Computed values

Formula	Symmetry	Method	Remark	V/N [Å^3/atom]	experiment
ordered Mg₀.₅Zn₀.₅O	P3m1	DFT-PBEsol	-	12	-
SnGe₂C₃	Imm2	MACE-MPA-0 (machine-learned potential)	-	13	-
GaAlAsP	Pmc21	MACE-MPA-0 (machine-learned potential)	-	22	-
CrMo	Pm3̄m	DFT-PBE	doubtful	14	-
CaGa₂As₂	R3̄m	DFT-PBE	-	24	-
MgAl₂	Cmmm	PET-OMat-S (machine-learned potential)	-	18	-
ordered Mg₀.₆Zn₀.₄O	Immm	MACE-MPA-0 (machine-learned potential)	-	10	-
pyrite-type MgF₂	-	DFT-PBEsol	-	10	MgF2 (P42/mnm): volume = 10.88 Å³/atom (diffraction)